Calculated properties

compound & symmetry & functional & result & observed \\
\hline
ordered Ba₀.₅Sr₀.₅O & R3̄m & r2SCAN+rVV10 & calculated direct band gap 2.96 eV & - \\
InAg₂TlS₄ & I4̄ & r2SCANh & calculated direct band gap 0.87 eV; calculated band gap including spin-orbit coupling 0.87 eV; mass density 5.49 g/cc; formation energy ΔE_cp relative to the most competing phases 1 meV atom⁻¹ & - \\
AuAg₇Si₂O₈ & P1 & HSE06 & calculated direct band gap 2.41 eV; calculated band gap including spin-orbit coupling 1.91 eV & - \\
Y₂Ba₃O₅F₂ & I4/mmm & HSE06 & calculated direct band gap 5.22 eV; calculated band gap including spin-orbit coupling 5.17 eV & - \\
PbTiSnO6 & P-1 & HSE06 & calculated direct band gap 3.11 eV & - \\
copper vanadium selenide & I4̄2m & HSE06 & calculated direct band gap 1.00 eV; calculated band gap including spin-orbit coupling 0.56 eV & - \\
rhombohedral BaBiO3 & R-3 & HSE06 & calculated direct band gap 1.82 eV & - \\
ordered Ge₀.₂₅Si₀.₇₅ & Pmma & HSE06 & calculated direct band gap 0.87 eV; calculated band gap including spin-orbit coupling 0.83 eV & - \\
InI & Pnma & HSE06+D3 & calculated direct band gap 1.69 eV; calculated band gap including spin-orbit coupling 1.48 eV; mass density 5.84 g/cc & InI (Cmcm): density = 5.32 g/cm³ \\
CuGaGe2P4 & Pc & HSE06 & calculated direct band gap 1.50 eV; calculated band gap including spin-orbit coupling 1.25 eV & - \\
ScTlTeO₆ & P321 & HSE06 & calculated direct band gap 3.05 eV; calculated band gap including spin-orbit coupling 2.97 eV & - \\
GeSi₈ & I4₁/amd & HSE06 & calculated direct band gap 1.10 eV; calculated band gap including spin-orbit coupling 1.07 eV & - \\
Co₅Ta₄Sb₅ & I4̄ & HSE06 & calculated direct band gap 1.87 eV & - \\
ThCu₂Ba₂Se₅ & C2/m & HSE06 & calculated direct band gap 1.67 eV; calculated band gap including spin-orbit coupling 1.49 eV; mass density 6.33 g/cc; formation energy ΔE_cp relative to the most competing phases -17 meV atom⁻¹ & - \\
Cu₂PbO₂ & C2/c & HSE06 & calculated direct band gap 1.70 eV; calculated band gap including spin-orbit coupling 1.46 eV & band gap = 1.7 eV (powder, optical measurement) \\
PbLa2O4 & R-3m & r2SCAN+U & calculated direct band gap 2.53 eV & - \\